First-principles data

| crystal | space group | system | method | result | observed |
|---|---|---|---|---|---|
| ordered In₀.₅Al₀.₅Sb | R3m, No. 160 | - | PBEsol | density 5.032 g/cm³; mean distance to the nearest neighbour 2.703 Å; lattice constant a 4.481 Å; lattice constant c 21.94 Å; shortest distance from In to another atom 2.781 Å | - |
| BaSrTiZrO₆ | F-43m, No. 216 | - | PBEsol | density 5.753 g/cm³; mean distance to the nearest neighbour 2.157 Å; lattice constant a 8.098 Å; mean distance from the Ti site to its 6 nearest neighbours 1.966 Å | - |
| YHfC₂ | R-3m, No. 166 | - | PBEsol | density 8.739 g/cm³; mean distance to the nearest neighbour 2.362 Å; lattice constant a 3.373 Å; lattice constant c 16.86 Å; mean distance from the Hf site to its 6 nearest neighbours 2.320 Å | - |
| cubic perovskite CaSnO3 | Pm-3m | - | LDA | density 5.432 g/cm³; mean distance to the nearest neighbour 2.157 Å; lattice constant a 3.984 Å; mean distance from the Ca site to its 12 nearest neighbours 2.817 Å | a = 3.8 Å (diffraction); CaSnO3 (perovskite type, Pnma): density 5.572 g/cm³ (X-ray cell volume) |
| CoCuSi₂As₂ | R3m, No. 160 | - | PBEsol | density 6.024 g/cm³; mean distance to the nearest neighbour 2.409 Å; lattice constant a 3.896 Å; lattice constant c 20.67 Å; mean distance from the Cu site to its 8 nearest neighbours 2.515 Å | - |
| ScIn₂P₂Bi | P-6m2, No. 187 | - | PBE+D3(BJ) | density 5.123 g/cm³; mean distance to the nearest neighbour 2.711 Å; lattice constant a 4.656 Å; lattice constant c 9.418 Å; mean distance from the Bi site to its 5 nearest neighbours 2.887 Å | - |
| antiperovskite MgCNi₃ | - | biaxially strained by -0.8% in the (001) plane | PBEsol | density 6.634 g/cm³; mean distance to the nearest neighbour 2.032 Å; shortest distance from Ni to its first shell of neighbours 1.872 Å; longest distance from Ni to its first shell of neighbours 1.897 Å; strain normal to the (001) plane 0.519 % | - |
| MgGeAs₂ | Pna2₁, No. 33 | - | PBEsol | density 4.144 g/cm³; mean distance to the nearest neighbour 2.470 Å; lattice constant a 7.014 Å; lattice constant b 8.386 Å; lattice constant c 6.726 Å; mean distance from the As site to its 4 nearest neighbours 2.527 Å | - |